Calculated properties

Q: What does MS2 give for the Ti-Fe compound TiFe [Pm-3m]?
A: The cell length a is 2.938 Å.
In experiments on TiFe (Pm-3m), a = 2.978 Å (CsCl type, about 50 at% Fe).

Q: What does r²SCAN+rVV10 give for potassium triniobate (KNb3O8) [Cmcm] (remark: the highest of several in any direction)?
A: The long-wavelength LO phonon frequency ωLO is 1006 cm^-1.

Q: What does RPBE give for FeTe2O5Br [P21/c] (remark: it relaxed far from the starting structure)?
A: The formation energy is -0.9 eV/atom.

Task: estimate the vdW-DF2 result for layered perovskite distrontium ruthenate [I4/mmm].
Answer: local spin moment on Ru 0.75 Bohr magnetons

Q: What does optB86b-vdW give for rock-salt europium sulfide?
A: The formation energy is -2.3 eV/atom.
As measured, EuS (Fm-3m) has a formation enthalpy of -106.7 kcal/mol, or -2.313 eV/atom (298 K).

Q: What does DFT (PBE) give for hydroxyl topaz (Al2SiO4(OH)2) [Pnma]?
A: The atomic volume is 8 Å3/atom.

Q: What does DFT (PBEsol) give for CrB [Cmcm]?
A: The atomic volume is 8 Å3/atom.
When CrB (Cmcm) is measured, the volume is 8.50 Å³/atom (diffraction).

Q: What does optB88-vdW give for Tl3AsS4 [Pnma]?
A: The atomic volume is 28 Å3/atom.
Experiment gives it a volume of 27.39 Å³/atom (diffraction).

Task: estimate the vdW-DF3-opt2 result for seligmannite (PbCuAsS3).
Answer: formation energy -0.4 eV/atom

Q: What does vdW-DF2 give for Tl2SeO4 [Pnma]?
A: The atomic volume is 21 Å3/atom.
When it is measured, the volume is 18.91 Å³/atom (diffraction).

Task: estimate the r²SCAN+D4 result for gadolinium hexaboride (GdB6) [Pm-3m] (remark: in its own antiferromagnetic order).
Answer: magnetic moment per atom 0.0 μB per atom

Q: What does DFT (PBE) give for uranium diarsenide (UAs2) [P4/nmm]?
A: The local spin moment on U is 1.48 Bohr magnetons.
Experiment gives it an ordered moment of 1.61 μB (for U, neutron diffraction).

Task: estimate the DFT (PBE) result for B1 lead selenide.
Answer: atomic volume 30 Å3/atom
Measurements on it find a volume of 28.67 Å³/atom (298 K, diffraction).

Task: estimate the hybrid DFT (HSE06) result for columbite calcium metaniobate.
Answer: atomic volume 13 Å3/atom
Experimentally, it has a volume of 12.41 Å³/atom (diffraction).

Q: What does RPBE give for FeV2O4 (iron vanadium oxide) [Fd-3m]?
A: The magnetic moment per atom is 0.0 μB per atom.
Experimentally, it has a saturation moment per atom of 0.151 μB (spinel).

Q: What does HSE06+D3 give for orthorhombic iridium monosilicide?
A: The atomic volume is 13 Å3/atom.
Experiment gives it a volume of 13.99 Å³/atom (diffraction).